At the OFR2 level, the (0 0 1) surface plane of NiZnAs in P4/nmm, #129 (film thickness 5.5 Å) shows a workfunction of 4.61 eV. At the r2SCAN+SOC level, the (10-10) surface plane of Hf2NbC3 in P-3m1, #164 (film thickness 8.4 Å) shows a workfunction of 3.77 eV. According to Stillinger-Weber (force field), Zn4Cd6SeSTe8 in P1, #1 has a bulk elastic modulus of 51 GPa. According to r2SCAN+rVV10, In3GaAs4 in Amm2, #38 has a calculated widest gap in the density of states around EF of 0.214 eV and a calculated energy gap between occupied and unoccupied states of 0.214 eV. Experimentally, In0.75Ga0.25As (alloy, F-43m) has a band gap of 0.57 eV (12 K, band-to-band photoluminescence peak).